DFT results

formula & symmetry & case & functional & result & experimental value \\
\hline
orthorhombic Be$_{2}$BAsSe$_{2}$ & Cmc2$_{1}$, orthorhombic & temperature: 300 & r²SCAN & c-axis lattice thermal conductivity at 300 K from the Boltzmann transport equation with r2SCAN 74.26 W/(m·K) & - \\
Li5GaN4 & I-4m2 & - & r²SCAN & maximum local moment m$_{max}$ 0.38 Bohr magnetons; saturation magnetisation μ_0M_s 0.00 T; energy gain of the FM state over the most stable alternative spin configuration -23 meV per magnetic atom & - \\
CaO2 & C2/c & - & r²SCAN & shear modulus G 56 GPa; Young's modulus (Y) 141 GPa & - \\
orthorhombic ZrSn$_{2}$O$_{6}$ & Pmn2$_{1}$, orthorhombic & - & r²SCAN & shear modulus G 98 GPa; Young's modulus (Y) 255 GPa & - \\
LiNbO2 & R3m & - & r2SCAN+rVV10 & atomic volume 10 A^3/atom & LiNbO2 (P63/mmc): volume 9.66 Å³/atom (diffraction) \\
LiNbO3-type FeScO$_{3}$ & - & - & HSE06, on the structure from r2SCAN+U & ε$_{∞}$ 4.93 & - \\
OF & C2 & - & HSE & computed direct gap E$_{g}$^dir 5.32 eV & - \\
AlSi2 & I41/amd & (105) surface & r²SCAN & work function φ 4.3 eV & - \\
BaSn2TeSe2 & P-3m1 & - & r2SCAN+rVV10 & mass density 5.76 g/cm^3; energy relative to competing phases 83 meV/atom; atomization energy per atom 3.83 eV per atom & - \\
Na3PO4 & I-42m & - & r²SCAN & net magnetization 0.0 μB/atom & - \\
cubic LiPd$_{2}$Sn(110) surface & Fm$\bar{3}$m, cubic & - & r²SCAN & surface energy γ 1.0 J/m² & - \\
PbCuScTe3 & Cmcm & temperature: 600, bands: hse06, carriers: electrons, doping: 19 & strained cells' levels (r2SCAN, without spin-orbit coupling) & CBM deformation potential E$_{def}$ 0.8 eV & - \\
NaSr2Nb5O10 & Pmc21 & - & r²SCAN & formation energy -2.8 eV per atom & - \\
trigonal BeGaAsTe & P3m1, trigonal & - & HSEsol & atomic volume 22 A^3/atom & - \\
Mg2CdSb6 & I4122 & - & r2SCAN+rVV10 & formation energy -0.2 eV per atom & - \\
tetragonal BaAg$_{2}$SnTe$_{4}$ & I$\bar{4}$2m, tetragonal & - & r2SCAN+rVV10 & mass density 6.10 g/cm^3; energy relative to competing phases 47 meV/atom; atomization energy per atom 3.37 eV per atom; density of states at the Fermi level 0.02 per eV per atom & - \\
cubic LuCu & Pm$\bar{3}$m, cubic & - & r2SCAN+rVV10 & second-largest principal plasma energy ħω_p as a fraction of the largest 1; fraction of incident solar radiation absorbed by a flat surface 34 %; daylight transmittance at a film thickness of 10 nm 55 % & - \\
Li2MgThS4 & I-42m & - & time-dependent r2SCAN & TDDFT principal electron energy-loss peak position 18.2 eV & - \\
monoclinic TlNbSe$_{3}$(021) surface & P2$_{1}$/c, monoclinic & - & r2SCAN+rVV10 & surface energy γ 0.3 J/m² & - \\
monoclinic HfZr$_{2}$N$_{4}$ & C2/m, monoclinic & - & HSE & computed direct gap E$_{g}$^dir 0.98 eV; mass density 8.23 g/cm^3; energy relative to competing phases 20 meV/atom & - \\
trigonal MgZn$_{2}$As$_{2}$ & P$\bar{3}$m1, trigonal & - & HSEsol & computed bandgap 0.7 eV & - \\
B$_{2}$O$_{4}$Zn & I$\bar{4}$, No. 82 & - & r2SCAN, quasi-harmonic to first order & α$_{V}$/3 at 300 K (r2SCAN) 4.0 ppm/°C; average linear thermal expansion coefficient from 300 to 1000 K calculated with r2SCAN 6.1 ppm/°C; r2SCAN-calculated mean Grüneisen constant at 300 K 0.86; (∂P/∂T)_V at 300 K (r2SCAN) 2.32 MPa/K & - \\
CuS2 & Pa-3 & - & GGA-PBEsol & formation energy -0.2 eV per atom & - \\
CuAu-I-type MnPd & - & - & GGA-PBEsol & max. current spin polarization P$_{max}$ over all directions (e–ph scattering only) 0.00 %; unsigned mean current spin polarisation with phonon scattering alone 0.00 %; phonon-limited resistivity along the most conductive direction at 300 K 11.54 μΩ-cm & - \\